Simulation summary

| Compound | Space group | Case | Functional | Remark | Result | experiment |
|---|---|---|---|---|---|---|
| rhombohedral double perovskite Ba2BiTaO6 | - | W_Ta, 1 in 4 | DFT (r2SCAN) | - | theoretical maximum gap around the Fermi energy 1.816 eV; theoretical ε(lowest unoccupied) − ε(highest occupied) 0.313 eV | Ba2BiTaO6 (R-3): band gap 3.2 eV (film, 40 nm, optical absorption) |
| Sr2SnO4 (strontium orthostannate) | P4_2/ncm | Zn_Sn, 1 in 4 | hybrid DFT (HSE06) | - | theoretical maximum gap around the Fermi energy 2.461 eV; theoretical ε(lowest unoccupied) − ε(highest occupied) 0.883 eV; net spin magnetisation per cell 2 μ_B; maximum site-projected spin moment 0.721 μ_B | undoped Sr2SnO4 (Cmce): optical gap 4.6 eV (roughly, at an unstated temperature, by optical absorption) |
| Ca6Sn2NF | Fm-3m | V_Ca (q = 0), 30-atom cell | MS-B86bl | - | theoretical maximum gap around the Fermi energy 0.223 eV; theoretical ε(lowest unoccupied) − ε(highest occupied) 0.000 eV | - |
| BeZn3O4 | Pmn21 | - | PBE0+SOC | - | theoretical maximum gap around the Fermi energy 4.206 eV; theoretical ε(lowest unoccupied) − ε(highest occupied) 4.206 eV | - |
| K2SrBe2F8 | R-3m | Ga_Be, 1 in 8 | DFT (PBEsol) | - | theoretical maximum gap around the Fermi energy 4.437 eV; theoretical ε(lowest unoccupied) − ε(highest occupied) 0.744 eV | - |
| cadmium metagermanate perovskite | Pnma | Ga_Ge, 1 in 8 | r2SCAN+rVV10 | doubtful: the moment doesn't fit the electron count, so bands are partly filled on this k-mesh | theoretical maximum gap around the Fermi energy 2.121 eV; theoretical ε(lowest unoccupied) − ε(highest occupied) 0.000 eV | - |
| MgCu2SiSe4 | Pmn2_1 | W_Si, 25% W | DD-r2SCANH | - | theoretical maximum gap around the Fermi energy 1.826 eV; theoretical ε(lowest unoccupied) − ε(highest occupied) 1.826 eV; net spin magnetisation per cell 2 μ_B; maximum site-projected spin moment 1.300 μ_B | - |
| Cd3Zn3TeS3Se2 | Cm | neutral Se interstitial, 36-atom cell | DFT-LDA | - | theoretical maximum gap around the Fermi energy 0.473 eV; theoretical ε(lowest unoccupied) − ε(highest occupied) 0.473 eV | - |
| InP (indium phosphide) | - | Li_In, 1 in 16 | MVS | - | theoretical maximum gap around the Fermi energy 1.994 eV; theoretical ε(lowest unoccupied) − ε(highest occupied) 0.000 eV | undoped InP (zinc blende, F-43m): band gap 1.34 eV (300 K) |
| Cd3HgZn2Te6 | Pm | Sb substituting for Te (next to 1 Cd and 3 Zn), 1 in 12 | hybrid DFT (HSE06) | - | theoretical maximum gap around the Fermi energy 0.979 eV; theoretical ε(lowest unoccupied) − ε(highest occupied) 0.000 eV | - |
| ordered AlAs0.875Sb0.125 | Cm | - | RS-DDH | - | theoretical maximum gap around the Fermi energy 1.673 eV; theoretical ε(lowest unoccupied) − ε(highest occupied) 1.673 eV | - |
| Rb2SnSb2 | Ibam | neutral Rb vacancy, 30-atom cell | HISS | - | theoretical maximum gap around the Fermi energy 1.134 eV; theoretical ε(lowest unoccupied) − ε(highest occupied) 0.158 eV; net spin magnetisation per cell 1 μ_B; maximum site-projected spin moment 0.258 μ_B | - |
| HfO2 | P42/nmc | Bi substituting for Hf, 1 in 16 | hybrid DFT (HSE06) | - | theoretical maximum gap around the Fermi energy 3.671 eV; theoretical ε(lowest unoccupied) − ε(highest occupied) 1.125 eV; net spin magnetisation per cell 1 μ_B; maximum site-projected spin moment 0.169 μ_B | undoped HfO2 (monoclinic, P21/c): band gap 5.8 eV |
| BiTeO3I | P2_1/c | Te_I (q = 0), 24-atom cell | PBEsol+D3 | - | theoretical maximum gap around the Fermi energy 1.684 eV; theoretical ε(lowest unoccupied) − ε(highest occupied) 0.275 eV | - |
| MgAg2GeS4 | Pmn21 | neutral S vacancy (site 1 of 3), 32-atom cell | hybrid DFT (HSE06) | - | theoretical maximum gap around the Fermi energy 2.425 eV; theoretical ε(lowest unoccupied) − ε(highest occupied) 2.425 eV | - |
| Ba2MgO3 | C2/c | - | RS-DDH | - | theoretical maximum gap around the Fermi energy 5.993 eV; theoretical ε(lowest unoccupied) − ε(highest occupied) 5.993 eV | - |
| chalcopyrite silver indium sulfide | I-42d | - | DFT-LDA | - | theoretical maximum gap around the Fermi energy 0.366 eV; theoretical ε(lowest unoccupied) − ε(highest occupied) 0.366 eV | band gap 1.87 eV (tetragonal chalcopyrite) |
| Ag2BC11F10 | Cm | middle pair | r2SCAN+D4 | - | theoretical maximum gap around the Fermi energy 2.069 eV; theoretical ε(lowest unoccupied) − ε(highest occupied) 0.721 eV | - |
| Y2CoS2Te2O14 | P-1 | Hf substituting for Y, 1 in 4 | HSE12s | doubtful | theoretical maximum gap around the Fermi energy 2.481 eV | - |
| TiBi2FeO6 | R3 | V_Bi (q = 0) (site 2 of 2), 30-atom cell | DFT (r2SCAN) | - | theoretical maximum gap around the Fermi energy 1.494 eV; theoretical ε(lowest unoccupied) − ε(highest occupied) 1.494 eV | - |
| layered lithium niobite | - | Ca_Nb, 1 in 8 | AM05 | doubtful: the moment doesn't fit the electron count, so bands are partly filled on this k-mesh | theoretical maximum gap around the Fermi energy 0.562 eV; theoretical ε(lowest unoccupied) − ε(highest occupied) 0.000 eV | - |
| ordered Ba0.5Sr0.5Ga2O4 | Imm2 | - | r2SCAN0 | - | theoretical maximum gap around the Fermi energy 6.154 eV; theoretical ε(lowest unoccupied) − ε(highest occupied) 6.154 eV | - |
| paraelectric SnPS3 | - | - | DFT-LDA | - | theoretical maximum gap around the Fermi energy 1.652 eV; theoretical ε(lowest unoccupied) − ε(highest occupied) 1.652 eV | - |
| orthorhombic magnesium silicon nitride | - | Zn_Si, 1 in 8 | HISS | - | theoretical maximum gap around the Fermi energy 3.870 eV; theoretical ε(lowest unoccupied) − ε(highest occupied) 1.573 eV; net spin magnetisation per cell 2 μ_B; maximum site-projected spin moment 0.515 μ_B | undoped MgSiN2 (Pna21): band gap 5.6 eV (X-ray emission and absorption) |